trigonal WMo2 [P-3m1], (0001) slab, 13.6 Å thin film
functional: r²SCAN+rVV10
D(E) averaged from about 0.2 eV below to about 0.2 eV above E_F: 0.786 states/eV per atom

monoclinic W3MoS2Te6 [Pm], Cl substitutional on Te (ClTe) (site 1 of 6), doped with 8.33% chlorine
functional: r²SCAN+D3(BJ)
D(E) averaged from about 0.4 eV below to about 0.4 eV above E_F: 0.217 states/eV per atom

monoclinic InAl3NAs3 [Cm], neutral vacant As site (VAs) (site 1 of 2), 32 atoms per supercell
functional: DFT-PBEsol
mean radial shift ⟨Δr⟩ of the defect's first neighbours (negative if inward): 0.097 Å
maximum host-atom displacement: 1.542 Å

hexagonal Ag2BC [P-6m2]
functional: DFT-r2SCAN
D(E) averaged from about 0.4 eV below to about 0.4 eV above E_F: 0.173 states/eV per atom

tetragonal Tl2CdGeTe4 [I-42m], (100) slab, 12.5 Å thin film
functional: DFT-PBE
conduction band minimum below the vacuum level: 4.45 eV

tetragonal ScAlN2 [P4/mmm]
functional: PET-OMAD-S+D3(BJ) (machine-learned potential)
heat of formation: -1.69 eV/atom

rhombohedral Bi2Te2Se [R-3m], isolated sheet, 3 ML
functional: PBE+D3(BJ)
conduction band minimum below the vacuum level: 4.64 eV

trigonal Mg3Zn3S5Se [P3m1], neutral vacant Zn site (VZn) (site 2 of 3), 48 atoms per supercell
functional: DFT-PBEsol
mean radial shift ⟨Δr⟩ of the defect's first neighbours (negative if inward): 0.060 Å
maximum host-atom displacement: 0.172 Å

rutile SnO2, neutral vacant O site (VO), Sn-rich environment, 24 atoms per supercell
functional: PET-OMat-S (machine-learned potential)
formation energy: 1.49 eV

tetragonal FeCoNi [I4mm], (100) slab, 6.1 Å thin film
functional: PET-OMat-S (machine-learned potential)
surface energy σ: 2.42 J/m^2

HfTiGe2Si2 [F222], (110) surface, 4.3 Å film
functional: DFT-PBEsol
D(E) averaged from about 0.2 eV below to about 0.2 eV above E_F: 0.500 states/eV per atom

tetragonal CsTlClI [P4mm], neutral vacant Cs site (VCs), 32 atoms per supercell
functional: DFT-PBEsol
mean radial shift ⟨Δr⟩ of the defect's first neighbours (negative if inward): 0.120 Å
maximum host-atom displacement: 0.242 Å

BiSb3Se4Te2, neutral vacant Se site (VSe) (site 2 of 4) in a sheet, 20 atoms per supercell
functional: HSE06@PBE
theoretical widest band gap in the vicinity of the Fermi level: 0.690 eV
theoretical energy separation between the highest filled and lowest empty states: 0.529 eV

monoclinic HfTa2Nb2C5 [Cm], neutral vacant C site (VC) (site 5 of 5), pure-element reservoirs, 30-atom supercell
functional: DFT-PBEsol
formation energy: 0.66 eV

hexagonal ZnTe [P63mc], neutral vacant Zn site (VZn) (site 2 of 2), 32 atoms per supercell
functional: DFT-r2SCAN
remark: doubtful
total spin moment per cell: 0.183 μB
largest local magnetic moment (spin contribution): 0.030 μB

trigonal Pb2SSe [P3m1], (11-20) slab, 8.4 Å thin film
functional: DFT-HSE06
theoretical band gap: 1.33 eV
experiment: bulk PbS0.5Se0.5 (alloy, Fm-3m): band gap = 0.33 eV (300 K)